Simulation summary

Q: What does optB88-vdW give for NiC2N2S2 in C2/m?
A: The atomic volume is 16 A^3/atom.
As measured, NiC2N2S2 (C2/m) has a volume of 15.96 Å³/atom (2 K, diffraction).

Task: estimate the DFT-HSE06 result for MgCdZn2 in Cmmm (remark: doubtful: it includes the strain energy of another functional's geometry).
Answer: E_f 0.0 eV per atom

Task: estimate the DFT-HSE06 result for NbRuMo4 in Cmm2.
Answer: calculated electronic band gap 0.0 eV

Task: estimate the DFT-PBEsol result for HfTiAsP in P-6m2.
Answer: lowest optical phonon frequency at Γ (imaginary shown as negative) 96.57 cm⁻¹, phonon-limited basal-plane resistivity at 300 K 29.24 μΩ-cm, 300 K lattice-scattering resistivity along c 47.18 μΩ-cm, λ_e-ph 0.170 and 300 K electron mean free path 10.05 nm

Task: estimate the r2SCAN+SOC result for HfIrGa5 in P4/mmm.
Answer: atomic volume 17 A^3/atom

Q: What does DFT-HSE06 give for BaTiP2O8 in P-3m1?
A: The E_f is -2.9 eV per atom.

Task: estimate the DFT-r2SCAN result for CuIn3P2S2 in P-4m2.
Answer: unit cell dimension a 4.082 Å, c 11.26 Å, mass density 4.725 g/cm³ and ⟨d_NN⟩ 2.458 Å

Task: estimate the DFT-PBEsol result for Ni6In2N in Fm-3m.
Answer: DOS within ~0.2 eV of E_F 0.661 states/eV per atom, Hill shear modulus 58.67 GPa, polycrystalline Young's modulus (Hill) 158.8 GPa, single-crystal elastic constant C11 232.1 GPa, single-crystal elastic constant C12 154.5 GPa and single-crystal elastic constant C44 77.43 GPa

Task: estimate the DFT (LDA) result for Cd3Mn3Se4Te2 in P3m1 (in the Mg3Mn3Se4Te2 lattice).
Answer: total magnetic moment per atom 1.2 μB/atom

Q: What does DFT-PBEsol give for HfSnSi2CGe3 in Cm (remark: without LO-TO splitting)?
A: The maximum zone-center phonon frequency (no LO-TO splitting) is 706 cm⁻¹.

Task: estimate the DFT-r2SCAN result for Al3Se2S2 in C2/m.
Answer: DOS within ~0.4 eV of E_F 0.190 states/eV per atom and highest zone-center phonon frequency of the computed cell 390.1 cm⁻¹

Q: What does DFT-r2SCAN give for BaCuGa3 in I4mm (in the BaCuSn3 lattice)?
A: The DOS within ~0.2 eV of E_F is 0.533 states/eV per atom, the direction-averaged ω_p is 4.923 eV, the ab-plane unscreened plasma frequency is 5.353 eV, the c-axis Drude plasma frequency is 3.923 eV, the ⟨ρλ⟩ (orientational average) is 14.10 10⁻¹⁶ Ω m² and the resistivity–mean free path product in the basal plane is 12.01 10⁻¹⁶ Ω m².

Task: estimate the PET-OMAD-S (machine-learned potential) result for MgBePb2As4 in I-4.
Answer: lowest optical phonon frequency at Γ (imaginary shown as negative) 46.21 cm⁻¹

Task: estimate the DFT-HSE06 result for CaAg4P2 in Cmmm (at 5 GPa).
Answer: calculated electronic band gap 0.0 eV

Task: estimate the PET-OMat-S (machine-learned potential) result for ordered CdSn0.5Si0.5P2 in I-4 (remark: without LO-TO splitting).
Answer: maximum zone-center phonon frequency (no LO-TO splitting) 438 cm⁻¹

Task: estimate the SevenNet-l3i5 (machine-learned potential) result for TiCu5 in Cmmm.
Answer: atomic volume 13 A^3/atom